Computed values

DFT-PBE run on Hg2 Te3 Zn1 (No. 5), -0.5% uniaxial strain along [100] finished: d_max from Te to its first coordination shell = 2.762 angstrom, average strain perpendicular to the loading direction = 0.266 %
DFT-HSE06 run on Al1 Nb1 O4 (No. 115) finished: calculated VBM–CBM gap = 3.60 eV
DFT-HSE06 run on Ga2 In1 O6 Sc1 (No. 146), -3% biaxial strain in the (0001) plane finished: calculated lowest direct band-gap energy E_dir = 4.830 eV
PET-OMat-S (machine-learned potential) run on I1 Mn1 Ni1 P1 (No. 156) finished: softest optical mode frequency at q = 0 (negative if unstable) = 34.77 cm^-1
rev-vdW-DF2 run on C1 Si1 (No. 194) finished: unit-cell parameter a = 3.097 angstrom, cell length c = 7.000 angstrom, ρ = 2.291 g/cm³, average nearest-neighbor distance ⟨d_NN⟩ = 1.788 angstrom, shortest Si–X distance (X in the first shell) = 1.788 angstrom, d_max from Si to its first coordination shell = 1.788 angstrom; vs lab value: C1 Si1 (phase not stated): density = 3.21 g/cm³ (pore-free)
DFT-PBE run on N7 Nb2 Zr5 (No. 12) finished: DOS within ~0.4 eV of E_F = 0.329 states/eV per atom
SevenNet-0 (machine-learned potential) run on Au2 Co1 Cu1 (No. 12) finished: G_VRH = 17.53 GPa, aggregate Young's modulus Y (VRH) = 50.47 GPa
DFT-PBE run on Au1 Cu2 Pt1 Zn4 (No. 47) finished: DOS within ~0.2 eV of E_F = 0.278 states/eV per atom
DFT (LDA) run on Ge2 Sn1 (No. 156), -2.25% biaxial strain in the (0001) plane, other dimensions held finished: DOS within ~0.4 eV of E_F = 0.158 states/eV per atom
rSCAN run on BiSbTe3, sheet, +1.5% biaxial strain in its plane finished: calculated lowest direct band-gap energy E_dir = 1.099 eV
EAM (force field) run on L12 TiAl₃ (No. 221) finished: G_VRH = 22.77 GPa, aggregate Young's modulus Y (VRH) = 59.33 GPa, elastic stiffness constant C11 = 71.35 GPa, elastic stiffness constant C12 = 39.61 GPa, elastic stiffness constant C44 = 29.00 GPa, Hill-averaged Poisson ratio = 0.303; vs lab value: TiAl3 (I4/mmm): Poisson's ratio = 0.18; TiAl3 (tI8, I4/mmm): shear modulus = 93 GPa (polycrystal, average of single-crystal constants); TiAl3 (I4/mmm): Young's modulus = 220 GPa (nanoindentation)
MACE-MPA-0 (machine-learned potential) run on Ba1 Ca1 O6 V2 (No. 187) (remark: without LO-TO splitting) finished: top zone-centre optical mode = 671 cm^-1
DFT-PBE run on C1 Si3 (No. 12) finished: DOS within ~0.2 eV of E_F = 0.166 states/eV per atom
PET-OMat-S (machine-learned potential) run on Al10 Co1 Mo1 (No. 148), +2.4% biaxial strain in the (0001) plane finished: strain energy per atom = 9.344 meV per atom, mean biaxial stress (tension positive) = 3.866 GPa
DFT-r2SCAN run on K5Mn3O6 (I-42d) finished: magnetic moment = 1.00 μB per atom
DFT-PBE run on Ga1 P4 Sc1 Y2 (No. 156), at 3 GPa finished: unit-cell parameter a = 4.518 angstrom, cell length c = 11.16 angstrom, ρ = 3.504 g/cm³, average nearest-neighbor distance ⟨d_NN⟩ = 2.566 angstrom, mean first-shell distance at the P site = 2.638 angstrom
DFT-PBEsol run on La1 Pd1 Ru1 Sn2 (No. 119), +0.8% uniaxial strain along [001] finished: DOS within ~0.2 eV of E_F = 0.615 states/eV per atom, strain energy per atom = 0.318 meV per atom, σ (uniaxial, tension positive) = 0.703 GPa
DFT-PBEsol run on S1 Se1 Zn2 (No. 156), -2.4% biaxial strain in the (0001) plane finished: unit-cell parameter a = 3.789 angstrom, cell length c = 19.38 angstrom, ρ = 5.000 g/cm³, average nearest-neighbor distance ⟨d_NN⟩ = 2.329 angstrom, shortest Se–X distance (X in the first shell) = 2.384 angstrom, d_max from Se to its first coordination shell = 2.435 angstrom
PET-OMat-S+D3(BJ) (machine-learned potential) run on Ba2AgSi3 (Fddd) finished: average volume per atom = 25.9 Å³ per atom; vs lab value: volume = 26.30 Å³/atom (diffraction)
r²SCAN+rVV10 run on Ba2 O9 Sr1 Ti3 (No. 164) finished: E_f = -3.50 eV atom⁻¹
DFT-r2SCAN run on As1 Mg3 P1 (No. 67) finished: electron effective mass m* = 0.30 m_0
DFT-r2SCAN run on Ge1 Hf2 O8 Sn1 (No. 3) (remark: doubtful) finished: hole effective mass m_h* harmonically averaged over directions = 3.425 m_0
AM05 run on CoZnTe2 (P-3m1), -1.5% uniaxial strain along [11-20] finished: average volume per atom = 19.4 Å³ per atom
DFT-r2SCAN run on rock-salt PbTe (No. 225), at 1 GPa finished: calculated VBM–CBM gap = 0.99 eV; vs lab value: PbTe (cubic, Fm-3m) at ambient pressure: band gap = 0.31 eV (298 K)